Cs3Ho2Br9 (R-3c): theory against experiment

### Volume
| source | value | notes |
|---|---|---|
| r²SCAN+rVV10 | 35.73 Å³/atom | calculated |
| experiment | 35.69 Å³/atom | diffraction |